First-principles data

* Ga7As6Sb (R3m): SevenNet-0 (machine-learned potential) formation energy -0.31 eV atom⁻¹
* Co₇Cu₅ (P3m1, No. 156): optB86b-vdW (remark: doubtful: it includes the strain energy of another functional's geometry) formation energy 0.08 eV atom⁻¹
* PtZrSe₂Te₂ (P3̄m1, No. 164): rev-vdW-DF2 formation energy -0.63 eV atom⁻¹
* Bi₄Sc₂Ba₃ (C2/m, No. 12): WC (remark: doubtful: it includes the strain energy of another functional's geometry) formation energy -0.87 eV atom⁻¹
* TlAsP₂Te₆ (P2₁, No. 4): r2SCAN meta-GGA (remark: doubtful: it includes the strain energy of another functional's geometry) formation energy 0.05 eV atom⁻¹
* Cu₅NiIr₄ (P3m1, No. 156): r2SCAN meta-GGA formation energy 0.10 eV atom⁻¹
* Ba3Ta2CrO9 (P-3m1): vdW-DF-cx (remark: doubtful: it includes the strain energy of another functional's geometry) formation energy -3.16 eV atom⁻¹
* N₂Te₃O (Cc, No. 9): rev-vdW-DF2 formation energy 0.31 eV atom⁻¹
* Tl4CdHgSi2S8 (P-42m): r2SCAN meta-GGA formation energy -0.63 eV atom⁻¹
* La10Ag8ZnAu (I4/mmm): DFT (PBEsol) formation energy -0.28 eV atom⁻¹
* ZrSi (Cmmm): PET-OMat-S (machine-learned potential) formation energy -0.56 eV atom⁻¹; vs measured: ZrSi (phase not stated): formation enthalpy = -0.768 eV/atom (298 K)
* AgAlF₆ (R3̄, No. 148): SevenNet-0 (machine-learned potential) formation energy -2.15 eV atom⁻¹
* Li₄MgP₂ (P4₂/mnm, No. 136): r2SCAN meta-GGA formation energy -0.72 eV atom⁻¹
* Cu₂Ag₅ (I4/mmm, No. 139): rMS-RPBEl formation energy 0.04 eV atom⁻¹
* W₄TaTi (F4̄3m, No. 216): SOGGA formation energy 0.05 eV atom⁻¹
* CoCr₈ (I4/mmm, No. 139): r2SCAN meta-GGA formation energy 0.31 eV atom⁻¹
* YMg₅ (P4/mmm, No. 123): HSE06 hybrid DFT (remark: doubtful: it includes the strain energy of another functional's geometry) formation energy -0.05 eV atom⁻¹
* CsPF₄ (C2, No. 5): SCAN+rVV10 (remark: doubtful: it includes the strain energy of another functional's geometry) formation energy -2.72 eV atom⁻¹
* AlAgS₂ (Amm2, No. 38): HSE06 hybrid DFT (remark: doubtful: it includes the strain energy of another functional's geometry) formation energy -0.71 eV atom⁻¹
* Zr₃MgC₂ (P6₃/mmc, No. 194): r2SCAN meta-GGA formation energy -0.76 eV atom⁻¹
* Au₄Nb (I4/m, No. 87): HSE06 hybrid DFT formation energy 0.01 eV atom⁻¹
* Pb₂HgCa₄ (R3̄m, No. 166): N12 formation energy -0.39 eV atom⁻¹
* YScC3N6 (Cm): PET-OMat-S (machine-learned potential) formation energy -0.81 eV atom⁻¹
* Ag₆Ti₂HfMg₃ (Cmmm, No. 65): HSE06 hybrid DFT (remark: doubtful: it includes the strain energy of another functional's geometry) formation energy -0.06 eV atom⁻¹
* Rh7In (Fm-3m): DFT (PBEsol) formation energy -0.07 eV atom⁻¹
* ZnBaO₂ (P4/nmm, No. 129): DFT-LDA formation energy -2.45 eV atom⁻¹
* CsCl-type HfNi: DFT (PBEsol) formation energy -0.43 eV atom⁻¹; vs measured: HfNi (Cmcm): formation enthalpy = -96.7 kJ/mol (by direct synthesis calorimetry)
* TiAg₂Cl₆ (R3̄, No. 148): r2SCAN meta-GGA (remark: doubtful: it includes the strain energy of another functional's geometry) formation energy -1.29 eV atom⁻¹
* PtO₂F (C222₁, No. 20): r2SCAN meta-GGA formation energy -0.39 eV atom⁻¹
* Cu2CaSiS3Se (Cm): r2SCAN meta-GGA formation energy -0.96 eV atom⁻¹
* Lu2ScO2 (I4/mmm): WC (remark: doubtful: it includes the strain energy of another functional's geometry) formation energy -2.11 eV atom⁻¹
* SnSr₂S₃ (C2/c, No. 15): SevenNet-l3i5 (machine-learned potential) formation energy -1.55 eV atom⁻¹